DFT results

We ran HSE06@PBE on an ultrathin sheet of MoWS4 [C2/m] (1 layer thick) and found that its calculated E_g^dir is 2.352 eV. In experiments on bulk MoWS4 (alloy, P63/mmc), the smallest direct gap is 1.85 eV (photoluminescence). We ran HSE06@PBE on CuPt-ordered Ga2PAs (11-20) (film thickness 9.7 Å) and found that its calculated E_g^dir is 1.867 eV. In the lab, GaP0.5As0.5 (alloy, F-43m) shows a smallest direct gap of 2.04 eV (polycrystal, 1e+17 carriers per cm³, 300 K, electroreflectance).